DFT results

HSE06 run on ZnTiLa2Sb2O2 in No. 115 (remark: without LO-TO splitting) finished: highest Γ-point phonon frequency = 403 cm^-1
SevenNet-0+D3(BJ) (machine-learned potential) run on PbCs2F2Br4 in No. 12 (remark: doubtful: it relaxed to a cell whose proportions differ from the given one's by over 8%; without LO-TO splitting) finished: highest Γ-point phonon frequency = 334 cm^-1
WC run on AgHBr2 in I4/mcm (remark: without LO-TO splitting) finished: highest Γ-point phonon frequency = 1071 cm^-1
MACE-MPA-0 (machine-learned potential) run on TaBiCa2O6 in No. 225 (remark: without LO-TO splitting) finished: highest Γ-point phonon frequency = 820 cm^-1
MACE-MPA-0 (machine-learned potential) run on ScGe3 in No. 63 (remark: without LO-TO splitting) finished: highest Γ-point phonon frequency = 227 cm^-1
PET-OMat-S (machine-learned potential) run on MnU2 in No. 191 (remark: without LO-TO splitting) finished: highest Γ-point phonon frequency = 180 cm^-1
LDA run on Ta6C in P-31m (remark: without LO-TO splitting) finished: highest Γ-point phonon frequency = 736 cm^-1
PBEsol run on ZnZrMg in No. 129 (remark: without LO-TO splitting) finished: highest Γ-point phonon frequency = 237 cm^-1
PBEsol run on rock-salt RbF in Fm-3m (remark: without LO-TO splitting) finished: highest Γ-point phonon frequency = 147 cm^-1; vs experiment: highest zone-centre phonon = 156 cm⁻¹ (far-infrared reflection)
MACE-MPA-0 (machine-learned potential) run on InKO2 in No. 166 (remark: without LO-TO splitting) finished: highest Γ-point phonon frequency = 477 cm^-1
SevenNet-0 (machine-learned potential) run on SnCu2SiH12 in No. 2 (remark: without LO-TO splitting) finished: highest Γ-point phonon frequency = 2246 cm^-1
PBEsol run on SnMn7 in No. 139 (remark: not the ground state; doubtful; without LO-TO splitting) finished: highest Γ-point phonon frequency = 296 cm^-1
rVV10 run on CO2 in Pbcn (remark: without LO-TO splitting) finished: highest Γ-point phonon frequency = 2305 cm^-1; vs experiment: CO2 (alpha-CO2 (cubic), Pa-3): highest zone-centre phonon = 2344 cm⁻¹ (film, 65 K, infrared transmission spectroscopy)
r²SCAN run on Al6Ni2Co3Rh in No. 139 (remark: doubtful; without LO-TO splitting) finished: highest Γ-point phonon frequency = 395 cm^-1
PBEsol run on CaRbSbCl6 in No. 149 (remark: without LO-TO splitting) finished: highest Γ-point phonon frequency = 256 cm^-1
PET-MAD-S 1.6 (machine-learned potential) run on TiNb3C2Ge2 in No. 156 (remark: without LO-TO splitting) finished: highest Γ-point phonon frequency = 590 cm^-1
PET-OMat-S (machine-learned potential) run on Ag3Cu2Mn3 in No. 71 (remark: without LO-TO splitting) finished: highest Γ-point phonon frequency = 209 cm^-1
vdW-DF2 run on Y2SSe2 in No. 160 (remark: without LO-TO splitting) finished: highest Γ-point phonon frequency = 250 cm^-1
MACE-MPA-0 (machine-learned potential) run on AlAgCuTa in No. 216 (remark: without LO-TO splitting) finished: highest Γ-point phonon frequency = 253 cm^-1
MACE-MPA-0 (machine-learned potential) run on Mn2PdNiSb2 in R3m (remark: without LO-TO splitting) finished: highest Γ-point phonon frequency = 216 cm^-1
PET-OMat-S (machine-learned potential) run on CdPb4S5 in No. 71 (remark: without LO-TO splitting) finished: highest Γ-point phonon frequency = 239 cm^-1
HSE06 run on Al5PtRu5Nb in No. 119 (remark: without LO-TO splitting) finished: highest Γ-point phonon frequency = 391 cm^-1
PBEsol run on SnCu2SiP4 in No. 82 (remark: without LO-TO splitting) finished: highest Γ-point phonon frequency = 450 cm^-1
MACE-MPA-0 (machine-learned potential) run on Sn9Si2C in No. 156 (remark: without LO-TO splitting) finished: highest Γ-point phonon frequency = 435 cm^-1